Computed values

Crystal  Symmetry  Theory  Remark  Result  measured
Si2P3  Imm2  DFT-r2SCAN  -  E_f 0.00 eV/atom  -
Hg3Ta2O2F8  P1  r²SCAN+rVV10  -  net magnetic moment μ 0.00 μB per atom  -
tetragonal aluminum thiophosphate (AlPS4)  I-4  time-dependent LDA  -  main peak position of the TDDFT energy-loss function 19.5 eV  -
orthorhombic Ta3Ir3ZnSb2 (tantalum iridium zinc antimonide)  Imm2  DFT-HSE06  -  computed electronic band gap 1.20 eV  -
Se2Br2  Pbcn  r²SCAN+rVV10  -  net magnetic moment μ 0.00 μB per atom  -
monoclinic niobium dioxide bromide (NbO2Br)  Cm  r²SCAN+rVV10  -  density 4.20 g cm⁻³; cohesive energy of the solid 5.68 eV/atom  -
CsSbF6  R-3  DFT-r2SCAN  -  high-frequency dielectric constant 2.03; lowest zone-center optical phonon frequency 68 cm-1; maximum phonon frequency ω_max at Γ (with NAC) 674 cm-1  -
orthorhombic NaB2N2  Pmc21  r²SCAN+rVV10  -  density 1.47 g cm⁻³; energy relative to the most stable decomposition products 90 meV atom⁻¹; cohesive energy of the solid 5.70 eV/atom; density of states at the Fermi level 0.09 per eV per atom  -
rhombohedral potassium iodate (KIO3)  R3c  DFT-r2SCAN  -  low-frequency dielectric constant 9.2  KIO3 (P1): static permittivity = 16.9 (at 2 MHz)
orthorhombic Ba2CuRhN2 (barium copper rhodium nitride)  Pmmm  DFT-r2SCAN  -  density 6.49 g cm⁻³; energy relative to the most stable decomposition products 44 meV atom⁻¹; cohesive energy of the solid 4.32 eV/atom; density of states at the Fermi level 0.35 per eV per atom  -
orthorhombic europium carbodiimide (EuCN2)  Pnma  the free ion's multiplets  -  effective magnetic moment of the free f ion at 300 K 7.9 μB  -
orthorhombic BiTh2AsN2  Amm2  r²SCAN+rVV10  -  volume 22.6 Å3/atom  -
monoclinic Ag2Hg7P8Br6  C2/m  DFT-r2SCAN  -  density 6.82 g cm⁻³; energy relative to the most stable decomposition products -11 meV atom⁻¹; cohesive energy of the solid 2.24 eV/atom  -
trigonal SrPaPd2P2 (strontium protactinium palladium phosphide)  P-3m1  DFT-r2SCAN  the magnetic order is undecided  net magnetic moment μ 0.00 μB per atom  -
orthorhombic alumina (Al2O3)  Cmc21  DFT-r2SCAN  -  volume 9.0 Å3/atom  Al2O3 (R-3c): volume = 8.50 Å³/atom (diffraction)
cubic Li-Sc-Al compound LiScAl2  F-43m  DFT-r2SCAN  -  density 2.60 g cm⁻³; cohesive energy of the solid 3.40 eV/atom; density of states at the Fermi level 0.314 per eV per atom  -
monoclinic zinc oxalate (ZnC2O4)  P21/c  r²SCAN+D4  -  E_f -1.36 eV/atom  formation enthalpy = -984.7 kJ/mol (powder)
hexagonal sodium auride (NaAu)  P63/mmc  DFT-r2SCAN  -  net magnetic moment μ 0.00 μB per atom  -
triclinic InGa2Se2S  P1  DFT-HSE06  -  computed minimum direct energy gap 1.82 eV  -
HfTaC2  P4/nmm  r²SCAN+rVV10  -  E_f -0.93 eV/atom  -
tetragonal SrPtAl2Si (strontium platinum aluminum silicide)  I4mm  DFT-r2SCAN  -  net magnetic moment μ 0.00 μB per atom  -
alpha-Bi2O2(SeO3)  Aem2  DFT-r2SCAN  -  volume 16.2 Å3/atom  volume = 15.91 Å³/atom (293 K, diffraction)
orthorhombic ScCuSi (scandium copper silicide)  Cmcm  DFT-r2SCAN  -  ω_max(Γ) without LO-TO splitting 357 cm-1; minimum optical vibrational frequency 133 cm-1; rms vibrational wavenumber 216 cm-1  -
K2(ClF4)(HF2)  C2/m  DFT-HSE06  without LO-TO splitting  ω_max(Γ) 1371 cm-1  -